Computed values

formula; symmetry; system; method; calculated band-gap energy [eV]; lab value
orthorhombic silicon disulfide; -; +3% uniaxial deformation along [100], cell otherwise fixed; HSE06+D3; 4.10; -
wurtzite indium phosphide; P6₃mc; under uniaxial strain of -0.8% in the [112̄0] direction; TASK; 1.84; InP (P63mc): band gap = 1.42 eV (nanostructure, 300 K, photoluminescence)
Ni₂LaBaSb₂; P3̄m1; -; hybrid DFT (HSE06); 0.00; -
NbO-type tungsten mononitride; -; biaxially strained by +2% in the (001) plane; hybrid DFT (HSE06); 0.00; -
Ag₃RuY₄; P4/mmm; -; r2SCAN-L; 0.00; -
TaHf₃N₄; P6̄m2; -; DFT (r2SCAN); 0.00; -
HfZnLa₂O₆; R3̄; at the lattice parameters of La₂ZnPtO₆; hybrid DFT (HSE06); 5.90; -
InIrZrMg; F4̄3m; -; hybrid DFT (HSE06); 1.11; -
ZnAuNb₄C₂; P6̄m2; -; DFT (LDA); 0.00; -
Ca2Mg3InZn4; C222; -; hybrid DFT (HSE06); 0.00; -
LaAlTe2; Pm; -2.4% uniaxial strain along [001]; hybrid DFT (HSE06); 0.77; -
cadmium diarsenide (CdAs₂); I4₁22; under uniaxial strain of -1.6% in the [001] direction; DFT (r2SCAN); 0.61; unstrained CdAs2 (I4122): band gap = 1.0 eV (298 K)